Computed values

| Compound | Symmetry | Case | Theory | Remark | Result | measured |
|---|---|---|---|---|---|---|
| Ga5In3N6As2 | P3m1 | - | HSEsol | - | theoretical band-gap energy 0.0 eV | - |
| Ge9Sn5 | R3m | - | PET-OMAD-S (machine-learned potential) | - | volume 27 Å^3/atom | - |
| TiZr5C3 | R3 | on the lattice of TiTa5C3 | r2SCAN | - | phonon-limited basal-plane resistivity at 300 K 59.46 μΩ·cm; ρph(300 K) along c 62.23 μΩ·cm; electron-phonon interaction constant lambda 0.453; mean free path le of conduction electrons at 300 K 3.023 nm | - |
| alpha-GeTe | - | [1-100] axis strained uniaxially by -0.5% | HSE06 | without LO-TO splitting | highest phonon wavenumber at q = 0 (without LO–TO splitting) 158 cm⁻¹ | unstrained GeTe (rhombohedral, R3m): highest zone-centre phonon 122 cm⁻¹ (A1 mode, Raman) |
| AgMgSr2 | P4mm, #99 | - | PBEsol | - | direction-averaged ρλ 21.12 10⁻¹⁶ Ω m²; in-plane ρ0 × λ (⊥ c) 23.34 10⁻¹⁶ Ω m²; out-of-plane (c-axis) ρλ product 17.74 10⁻¹⁶ Ω m²; νH 0.257; longitudinal wave speed cL in a polycrystal 3.289 km s⁻¹; shear sound speed (polycrystalline) 1.882 km s⁻¹ | - |
| Hg2STe | R3m | - | Stillinger-Weber (force field) | - | volume 29 Å^3/atom | - |
| Au2CuAsS4 | I-42m, #121 | - | PBEsol | - | lowest Γ-point phonon frequency excluding acoustic modes (imaginary reported as negative) -28.42 cm⁻¹ | - |
| K6O2S | P-31m, #162 | 3 GPa | SG4 | - | volume 27 Å^3/atom | - |
| YAgSSe | Cmm2 | +2.25% uniaxial strain along [010] | r2SCAN | doubtful | static dielectric constant κ 18 | - |
| AlYF6 | Fm-3m, #225 | biaxial ε∥ = -1.5%, (001) plane | r2SCAN | - | volume 15 Å^3/atom | - |
| GeSnS3Te | P3m1 | -1% biaxial strain in the (0001) plane | rev-vdW-DF2 | - | volume 23 Å^3/atom | - |
| PdAgTi4Zr6 | I4/mmm, #139 | - | r2SCAN | - | volume 20 Å^3/atom | - |
| CrRh | P4/mmm | - | PBEsol | - | near-Fermi-level density of states (DOS, window half-width ≈ 0.4 eV) 1.075 states/eV per atom | - |
| SiGe | P-6m2 | +1.2% shear strain between [0001] and [11-20] | PBEsol | - | lowest Γ-point phonon frequency excluding acoustic modes (imaginary reported as negative) 60.10 cm⁻¹ | - |
| RhKTe2 | R-3m, #166 | - | BEEF-vdW | - | lowest Γ-point phonon frequency excluding acoustic modes (imaginary reported as negative) 83.49 cm⁻¹ | - |
| ordered Sr0.5Ba0.5Br | R-3m, #166 | - | MACE-MPA-0 (machine-learned potential) | doubtful: it relaxed to a cell whose proportions differ from the given one's by over 8% | volume 50 Å^3/atom | - |
| RbAsTe2 | R3m, #160 | - | PBEsol | without LO-TO splitting | highest phonon wavenumber at q = 0 (without LO–TO splitting) 183 cm⁻¹ | - |
| CdZn3O2SeS | P1, #1 | - | r²SCAN+D3(BJ)-ATM | doubtful: it includes the strain energy of another functional's geometry | ΔEf -1.1 eV atom⁻¹ | - |
| Al2Ga3InAs6 | Pmm2, #25 | - | TASK | - | theoretical band-gap energy 1.6 eV | - |
| SiGeN2O | P21 | - | DD-RSH-CAM | - | theoretical band-gap energy 7.0 eV | - |
| Zn3Ba2S5 | Cmmm, #65 | - | HSE06 | - | volume 25 Å^3/atom | - |
| B2 PdMn | - | biaxial ε∥ = +2.4%, (001) plane | rev-vdW-DF2 | not the ground state | net magnetic moment μ 2.2 μ_B/atom | - |
| W2Ag | Fmmm | - | r²SCAN-L | - | near-Fermi-level density of states (DOS, window half-width ≈ 0.2 eV) 0.709 states/eV per atom; ⟨vF⟩ 5.007 10⁵ m/s | - |
| YScSe3 | P21/m, #11 | - | TASK | - | effective mass of electrons 1.17 m_0 | - |
| 15R-SiC | R3m, #160 | [11-20] axis strained uniaxially by +1.6% | revPBE0 | without LO-TO splitting | highest phonon wavenumber at q = 0 (without LO–TO splitting) 950 cm⁻¹ | unstrained SiC (15R, R3m): highest zone-centre phonon 965 cm⁻¹ (Raman) |
| CoNi | R-3m | - | TM | - | near-Fermi-level density of states (DOS, window half-width ≈ 0.2 eV) 1.062 states/eV per atom; ⟨vF⟩ 3.531 10⁵ m/s; spin polarization around the Fermi energy -71.85 %; maximum spin magnetic moment on a single atom 1.728 μ_B | CoNi (alloy, Fm-3m): ordered moment 1.8 μB (for Co, neutron diffuse scattering) |
| NbMo3 | P42/mmc | - | HSE06 | - | lowest Γ-point phonon frequency excluding acoustic modes (imaginary reported as negative) 120.0 cm⁻¹ | - |
| TaYO4 | C2/m, #12 | - | HSE06 | - | theoretical band-gap energy 5.4 eV | TaYO4 (P2/c): band gap 5.1 eV (powder, absorption edge and luminescence excitation) |
| AuRb2Br | R-3m, #166 | - | PBEsol | - | elastic constant C33 17.59 GPa; elastic constant C44 10.06 GPa; νH 0.296; longitudinal wave speed cL in a polycrystal 2.104 km s⁻¹; shear sound speed (polycrystalline) 1.133 km s⁻¹; ΘD (elastic) 109.7 K | - |
| AlGa2NiIr2Ti3 | Amm2, #38 | - | r2SCAN | - | near-Fermi-level density of states (DOS, window half-width ≈ 0.2 eV) 0.227 states/eV per atom | - |
| Ag3Pd5 | Cmmm, #65 | [010] axis strained uniaxially by +0.8% | LDA (VWN) | - | near-Fermi-level density of states (DOS, window half-width ≈ 0.2 eV) 0.852 states/eV per atom | - |
| LiNaS | P4/nmm, #129 | - | LDA | - | theoretical minimum vertical band gap 2.924 eV | - |